DFT results

- cubic pyrochlore Ta2Pb2O7: DFT (PBE) calculated electronic band gap 1.59 eV
- GaAlN2 in P3m1, -1.6% biaxial strain in the (11-20) plane: PBE0@PBE calculated electronic band gap 4.70 eV
- As2STe2 in R3m: HSE06@PBE calculated electronic band gap 0.50 eV
- ordered HfSe1.5S0.5, two-dimensional (2D) nanosheet: HSE06@PBE calculated electronic band gap 1.33 eV
- CaCuP in P-62m: DFT (PBEsol) calculated electronic band gap 0.00 eV [experiment: CaCuP (hexagonal, planar Cu-P sheets, P63/mmc): optical gap 2.5 eV (film, optical transmission and reflection)]
- diamond cubic Si in Fd-3m: DFT-LDA calculated electronic band gap 0.45 eV [experiment: band gap 1.1 eV (bulk)]
- Co2Cu2PAs in P4mm: DFT (r2SCAN) calculated electronic band gap 0.00 eV
- Si3C2Ge in Imm2, -4.5% biaxial strain in the (001) plane: DFT (PBE) calculated electronic band gap 0.00 eV
- GaLaO3 in Imma: DFT (PBE) calculated electronic band gap 3.14 eV [experiment: GaLaO3 (orthorhombic perovskite, Pnma): band gap 4.4 eV]
- TiZrPb2O6 in P4mm: PBE0 calculated electronic band gap 4.44 eV
- TaLaN2F2 in Cmc21: HSE06@PBE calculated electronic band gap 3.81 eV
- Sc2S2Se in I-4m2, at 1.5 GPa: GW (G0W0@PBE) (remark: doubtful: the step to a band edge, which was taken from another method's bands, may not hold here) calculated electronic band gap 1.47 eV
- SnCO4 in Cc, +1% (001) biaxial strain: HSE06@PBE calculated electronic band gap 4.10 eV
- ordered Ge0.25Si0.75O2 in P321, P321 configuration, 12% heteroatomic pairs: DFT (PBE) calculated electronic band gap 3.72 eV
- TiCl4 in P2/c, in the HfCl4 lattice: HSE03 calculated electronic band gap 3.39 eV
- YInGa2N4 in Pmmm: r2SCAN+rVV10 calculated electronic band gap 0.00 eV